Computed values

formula, space group, theory, result, measured
olivine-type BeAl2O4, -, DFT-r2SCAN, mean atomic volume 8.1 Å3/atom, volume = 8.14 Å³/atom (diffraction)
ScZrPt, P4/nmm, DFT-r2SCAN, net magnetization 0.00 μB per atom, -
MgPdF6, R-3, DFT-r2SCAN, electronic contribution to the dielectric constant from r2SCAN 2.81, -
Nb4WTe2S2, C2/m, r2SCAN+rVV10, mass density 8.65 g cm⁻³; atomisation energy per atom 5.80 eV atom⁻¹; D(EF) 0.527 per eV per atom, -